DFT results

With PET-OMAD-S (machine-learned potential), we obtain for zinc nitride (Zn3N2) [No. 164] an energy of formation of 0.2 eV per atom. Experiment gives Zn3N2 (Ia-3) a formation enthalpy of -43.5 kJ/mol (by oxide melt drop solution calorimetry).
Calculations on the Co-Ga compound Co7Ga [No. 139] with r²SCAN (remark: doubtful) yield a volume of 11 Å³ per atom.
With GGA-PBEsol, we obtain for the Pt-Fe-Zn compound Pt5FeZn4 [No. 123] an energy of formation of -0.5 eV per atom.
Calculations on the Al-Mo compound AlMo5 [No. 65] with r²SCAN yield a density of states within about 0.2 eV of the Fermi level of 0.787 states/eV per atom.
With GGA-PBEsol, we obtain for Zr3O [R-3c] (+1% biaxial strain in the (11-20) plane) a volume of 18 Å³ per atom. Experimentally, unstrained Zr3O (R-3c) has a volume of 17.83 Å³/atom (diffraction).
With HISS, we obtain for FePtNi14 [Amm2] (-2.25% biaxial strain in the (100) plane, other dimensions held) a density of states within about 0.4 eV of the Fermi level of 0.201 states/eV per atom, a spin polarisation near the Fermi level of 2.88 % and a largest spin moment on one atom of 3.346 μB.
Calculations on V2Al [I4/mmm] with SOGGA yield an energy of formation of -0.2 eV per atom.
With SCAN, we obtain for MgYPd4SnPb [No. 12] (at p = 20 GPa) a density of states within about 0.4 eV of the Fermi level of 0.374 states/eV per atom.
With PET-OMat-S+D3(BJ) (machine-learned potential), we obtain for ScAlPAs [No. 8] a bulk modulus of 48 GPa.
With MACE-MPA-0 (machine-learned potential), we obtain for Zr2N2O [No. 12] ((100) biaxial strain, ε = +2%) an energy relative to the unstrained cell of 9.310 meV/atom and a mean in-plane stress, positive in tension of 5.578 GPa.
Calculations on the Zr-Ti-W compound ZrTi2W [No. 123] with EAM (force field) yield an elastic constant C44 of 97.03 GPa, a Poisson's ratio (Hill average) of 0.335, a longitudinal speed of sound in a polycrystal of 5.210 km/s, a transverse speed of sound in a polycrystal of 2.593 km/s and an elastic Debye temperature of 330.8 K.
With r²SCAN, we obtain for VNbCN [C2/m] an energy of formation of -0.9 eV per atom.
Calculations on In3Al2P3As2 [R3m] (-3.6% biaxial strain in the (0001) plane) with r²SCAN yield a hole mass (harmonic mean over directions) of 0.237 m_e, an energy relative to the unstrained cell of 32.40 meV/atom and a mean in-plane stress, positive in tension of -6.133 GPa.
Calculations on KNiO6I [No. 149] with PET-OMAD-S (machine-learned potential) yield an elastic constant C44 of 14.54 GPa, a Poisson's ratio (Hill average) of 0.280, a longitudinal speed of sound in a polycrystal of 4.812 km/s, a transverse speed of sound in a polycrystal of 2.660 km/s and an elastic Debye temperature of 360.5 K.
With HSE06+D3, we obtain for C4H6I2N2Zn [No. 63] a volume of 18 Å³ per atom. In the lab, C4H6I2N2Zn (Cmcm) shows a volume of 17.37 Å³/atom (220 K, diffraction).
Calculations on CuGaSTe [No. 9] with LAK yield a hole mass (harmonic mean over directions) of 0.352 m_e.